First-principles data

At the MACE-MPA-0 (machine-learned potential) level, β-quartz GeO₂ (P6₂22) shows a volume of 17 Å³/atom. In experiments on GeO2 (P42/mnm), the volume is 9.22 Å³/atom (diffraction).

At the LDA level, a sheet of SnSe shows a computed smallest direct gap of 0.548 eV.

According to LDA, SnReTe4 (P-6m2) has a density of states within about 0.2 eV of the Fermi level of 0.729 states/eV per atom.

According to PBEsol, LaScSi₂O₇ (C2) (under an applied pressure of 12 GPa) has a hole mass (harmonic mean over directions) of 1.520 m_e.

At the MACE-MPA-0 (machine-learned potential) level, Hf4AuCu (C2/m) (-3% biaxial strain in the (001) plane) shows an energy relative to the unstrained cell of 25.03 meV/atom and a mean in-plane stress, positive in tension of -6.787 GPa.

According to PBEsol, CsKMgSe₂ (P4̄m2) (with the lattice vectors of CsKMgTe₂) (remark: without LO-TO splitting) has a highest zone-center phonon frequency of 208 cm-1.

At the PBE level, PbZrO3 (Amm2) (+2% biaxial strain in the (001) plane) shows a longest distance from Pb to its first shell of neighbours of 2.710 Å and a strain normal to the (001) plane of -1.781 %.

According to PET-OMAD-S (machine-learned potential), GeSi2O6 (C2) (-2.4% biaxial strain in the (001) plane) has an energy relative to the unstrained cell of 3.641 meV/atom and a mean in-plane stress, positive in tension of -1.915 GPa.

At the r2SCAN level, Au3TaS2Te2 (Cmm2) (-0.8% biaxial strain in the (010) plane) shows a volume of 28 Å³/atom.

At the PBE level, ordered Mg₀.₂₅Zn₀.₇₅S₀.₇₅Se₀.₂₅ (R3m) shows a formation energy of -0.9 eV/atom.

According to PBEsol, YAlO3 (R-3c) has a density of 5.433 g/cm³, a mean distance to the nearest neighbour of 1.954 Å, a lattice constant a of 5.251 Å, a lattice constant c of 12.59 Å and a shortest distance from Al to another atom of 1.886 Å. In experiments on YAlO3 (Pnma), the density is 5.37 g/cm³ (298 K, Ce-activated).

At the PBEsol level, InBAsSb (Pmm2) shows a density of states within about 0.2 eV of the Fermi level of 0.444 states/eV per atom and a mean Fermi velocity of 6.452 10⁵ m/s.

According to PBEsol, CuIn (R3̄m) (with the lattice vectors of AuIn) has a mean distance to the nearest neighbour of 2.824 Å and a mean distance from the Cu site to its 6 nearest neighbours of 2.824 Å.

At the GFN1-xTB (tight binding) level, WSSe (P-6m2) (-0.8% biaxial strain in the (0001) plane) (remark: without LO-TO splitting) shows a highest zone-center phonon frequency of 449 cm-1. When WSSe (Janus 2H-type monolayer, P3m1) is measured, the highest zone-centre phonon is 423 cm⁻¹ (monolayer, 10 K, Raman).

According to SevenNet-l3i5 (machine-learned potential), α-cristobalite SiO₂ (P4₁2₁2) (uniaxial strain ∥ [001]: -2%) (remark: without LO-TO splitting) has a highest zone-center phonon frequency of 1162 cm-1. In the lab, unstrained SiO2 (P41212) shows a highest zone-centre phonon of 1196 cm⁻¹ (powder, infrared spectroscopy).

At the LDA level, ordered PbTe₀.₅S₀.₅ (P4/mmm) (remark: without LO-TO splitting) shows a highest zone-center phonon frequency of 95 cm-1.